Simulation summary

Sr₂Ta₂O₇ (strontium pyrotantalate) [Cmc2₁] was studied in r²SCAN, where its V/N equals 14.0 Å³/atom. Measurements on it find a volume of 13.84 Å³/atom (diffraction).
Within r²SCAN with HSE06 band edges, O on N's site in Mg2GaPN4 [Pmn21] (site 2a at 0 0.66 0.67, in the growth that favours it most) is found to have a formation energy at the VBM for charge state +1 of -1.14 eV and a formation energy at the VBM for charge state -1 of 6.32 eV.
Within r²SCAN+rVV10 with HSE06 band edges, S vacancy in Ba3TiS5 [I4/mcm] (site 4c at 0 0 0, in the growth that favours it most) (remark: further charges may be stable) is found to have a formation energy (EF = Eg/2) of 0.01 eV.
The (101̄1) surface plane of CsPb(CO₃)F (cesium lead carbonate fluoride) [P6̄m2] (terminated by F over Pb and, on the other side, terminated by 2 O over C) was studied in r²SCAN, where its average surface energy equals 0.27 J/m2 and its tensile surface stress averaged over both faces and all in-plane directions equals 0.1 N/m.
Within r²SCAN, the (2-1-13) surface of Li8PtO6 [R-3] (ending in Li over Li, Li and O) is found to have a theoretical electronic band gap of the surface of 0.91 eV.
Within r²SCAN+rVV10 with HSE06 band edges, a Te vacancy (V_Te) in ordered ZnTe₀.₅Se₀.₅ [Cm] (position 2a, x/a = 0.68, y/b = 0, z/c = 0.54) (remark: further charges may be stable) is found to have an ε(2+/0) − Ev of 0.90 eV, an Ec − ε(2+/0) of 1.21 eV, an ε(0/2-) − Ev of 1.62 eV and an Ec − ε(0/2-) of 0.48 eV.
Within r²SCAN on a learned potential's paths, Zn migration by the vacancy mechanism in CdZn3Se4 [P-43m] (charge: 2, path: the easiest) is found to have a barrier height for migration of 1.25 eV.
Within r²SCAN on a learned potential's paths, O vacancy (V_O) diffusion in YSc₃O₆ [Ia3̄] (ion charge: -2, path: the easiest) is found to have a barrier height for migration of 0.69 eV.
Within r²SCAN+rVV10, the (110) surface of C2H7N4NaO2 [Pnma] (ending in 2 H (out of H4N4) over H, HO (out of NaCHO2), C (out of CHN2), half a plane of H, HN2 (out of CHN2), NaCO (out of NaCHO2), H2N4 (out of H4N4) and H) is found to have a γ_surf of 0.36 J/m2.
the ordered Sn₀.₂₅Ge₀.₇₅(001) surface [P4̄m2] (terminated by Sn over Ge and, on the other side, terminated by Ge over Ge and Ge) was studied in r²SCAN, where its average surface energy equals 0.92 J/m2 and its tensile surface stress averaged over both faces and all in-plane directions equals 0.7 N/m.
The (001) surface of Ca2Pt2Cd [Immm] (ending in Ca over Pt2Cd) was studied in r²SCAN, where its WF equals 2.34 eV.
Within HSE, P at the Si position complexed with vanadium at the Si position in 4H-silicon carbide is found to have a complex binding energy for EF at the VBM (positive = bound) of -0.45 eV, a complex binding energy for EF at midgap (positive = bound) of 0.15 eV, a complex binding energy for EF at the CBM (positive = bound) of 0.54 eV and a complex binding energy for neutral defects (positive = bound) of 1.72 eV.